DFT results

DFT-r2SCAN predicts that FeB-type HfSi (Pnma) (-2% uniaxial strain along [100]) has a lattice parameter along the a axis of 6.725 Å, a lattice parameter b of 3.803 Å, a c-axis lattice parameter of 5.238 Å, a density of 10.24 g/cc, an average nearest-neighbor distance ⟨d_NN⟩ of 2.574 Å and a shortest Hf–X distance (X in the first shell) of 2.690 Å. When HfSi (Pnma) is measured, a = 6.889, b = 3.772, c = 5.223 Å (diffraction, on the paper's own axes). When unstrained HfSi (FeB type, Pnma) is measured, the density is 10.27 g/cm³.
DFT-PBE predicts that Ni12ScLuP7 (P-6) has a lattice parameter along the a axis of 8.985 Å and a c-axis lattice parameter of 3.624 Å.
DFT-PBE predicts that ordered Mg0.25Zn0.75O (Amm2) has a lattice parameter along the a axis of 3.295 Å, a lattice parameter b of 7.928 Å, a c-axis lattice parameter of 7.903 Å, a density of 4.576 g/cc, an average nearest-neighbor distance ⟨d_NN⟩ of 1.971 Å and a shortest Zn–X distance (X in the first shell) of 1.967 Å.
DFT (LDA) gives ZnGeN2 (R3m) (-0.8% biaxial strain in the (0001) plane) a lattice parameter along the a axis of 3.132 Å, a c-axis lattice parameter of 15.67 Å, a density of 6.214 g/cc, an average nearest-neighbor distance ⟨d_NN⟩ of 1.854 Å, a shortest Ge–X distance (X in the first shell) of 1.767 Å and a longest center-to-vertex distance in the Ge coordination polyhedron of 1.945 Å.
DFT-r2SCAN predicts that HfSiO4 (hafnium(IV) silicate) (P-421m) (at p = 5 GPa) has a lattice parameter along the a axis of 4.452 Å, a c-axis lattice parameter of 5.935 Å, a density of 7.640 g/cc, an average nearest-neighbor distance ⟨d_NN⟩ of 1.822 Å, a shortest O–X distance (X in the first shell) of 1.771 Å and a longest center-to-vertex distance in the O coordination polyhedron of 2.037 Å. In experiments on HfSiO4 (hafnon, I41/amd) at ambient pressure, the density is 6.97 g/cm³ (calculated from X-ray cell, synthetic).
DFT-PBEsol predicts that TiHfCs4Cl12 (R-3m) (at p = 8 GPa) has a lattice parameter along the a axis of 6.631 Å, a c-axis lattice parameter of 32.45 Å, a density of 4.771 g/cc, an average nearest-neighbor distance ⟨d_NN⟩ of 2.563 Å, a shortest Cs–X distance (X in the first shell) of 3.292 Å and a longest center-to-vertex distance in the Cs coordination polyhedron of 3.336 Å.
DFT-PBE predicts that Au5VY3 (R-3) has a lattice parameter along the a axis of 8.558 Å and a c-axis lattice parameter of 18.17 Å.
DFT-PBE gives ScMn3Ga7 (C2) a lattice parameter along the a axis of 11.82 Å, a lattice parameter b of 8.269 Å, a c-axis lattice parameter of 7.731 Å and a conventional unit cell angle β of 110.5 degrees.